Simulation summary

crystal, symmetry, system, theory, computed bandgap [eV], experimental value
cubic ordered ZnTe0.75S0.25, P-43m, -0.8% isotropic strain within the (001) plane, HSE06@PBE, 1.95, -
KMgP, P4/nmm, "-4.5% biaxial strain in the (110) plane, other dimensions held", WC, 1.96, -
tetragonal ordered Hf0.75Ti0.25O2, I-42m, -, B3LYP, 5.21, -
rhombohedral Ag3AsSe3, R3c, at p = 1.5 GPa, TPSS, 0.66, -
matlockite-type calcium hydride bromide, -, +2% isotropic strain within the (001) plane, HSE06, 4.88, -
tetragonal hafnium tungsten selenide HfWSe5, I4mm, at p = 2 GPa, PBE, 0.00, -
orthorhombic indium gallium antimonide In2GaSb3, Imm2, "+1.6% [010] uniaxial strain, lateral dimensions fixed", PBEsol, 0.00, -
orthorhombic In3GaNAs3, Pmm2, -, LDA, 0.00, -
hexagonal titanium gallium antimonide Ti6GaSb, P-6m2, -, PBEsol, 0.00, -
OsFeSb3As, Pm, +3% uniaxial strain along [010], LDA (VWN), 0.00, -
tetragonal calcium tin titanium oxide CaSnTi2O6, P4mm, -, PBEsol, 1.08, -
monoclinic tantalum niobium oxide TaNbO5, P21/m, +3.6% isotropic strain within the (001) plane, HSE06@PBE, 3.38, -
novgorodovaite (CaCH2O3Cl), -, -, HSE06@PBE, 5.20, -
orthorhombic magnesium zinc oxide MgZn2O3, Cmc21, -, PBE+D3(BJ), 1.47, "MgZn2O3 (alloy, P63mc): band gap 3.99 eV (film, optical transmission)"
orthorhombic ordered AlP0.5As0.25Sb0.25, Pmm2, +1% uniaxial strain parallel to [100], PBE0@PBE, 1.93, -
rhombohedral Ga2S3 (gallium(III) sulfide), R-3c, -, HSE06@PBE, 1.42, "Ga2S3 (monoclinic, Cc): band gap 3.05 eV (single crystal, 300 K, thermoreflectance)"